rev-vdW-DF2 predicts that 3R-niobium(IV) selenide (R3m, no. 160) has a volume of 22.4 Å³/atom. In experiments on it, the volume is 21.62 Å³/atom (diffraction). PET-MAD-S 1.6 (machine-learned potential) gives hexagonal ZrTiTe2 (P-6m2, no. 187) (4:4 superlattice) a volume of 22.9 Å³/atom. EAM (force field) gives PtPdCo3 (Imm2) a volume of 12.7 Å³/atom. PET-MAD-S 1.6 (machine-learned potential) predicts that CdPbZr6 (P4/nmm) (2 + 2 superlattice) has a volume of 22.6 Å³/atom. r²SCAN predicts that tetragonal ScTiRuCo (P4mm, no. 99) has a volume of 14.9 Å³/atom. r²SCAN predicts that hexagonal LiBC (lithium borocarbide) (P6_3/mmc, no. 194) has a volume of 7.6 Å³/atom. MACE-MPA-0 (machine-learned potential) gives trigonal Nb2Ir3Ru3 (P-3m1, no. 164) (2:2 superlattice) a volume of 15.0 Å³/atom. EAM (force field) gives tetragonal Pt6AgAu (P4/mmm, no. 123) (1:1 superlattice) a volume of 15.3 Å³/atom. MACE-MPA-0 (machine-learned potential) gives cubic NbCo4Cu (F-43m, no. 216) a volume of 12.1 Å³/atom. r²SCAN gives trigonal Ti4Ga2GeC (P-3m1, no. 164) (1:1 superlattice) a volume of 15.1 Å³/atom. HSE06 gives rhombohedral Hf2GaB (R3m, no. 160) a volume of 17.7 Å³/atom. HSE06 gives tetragonal Sc2AuCd (P4/mmm, no. 123) a volume of 20.7 Å³/atom.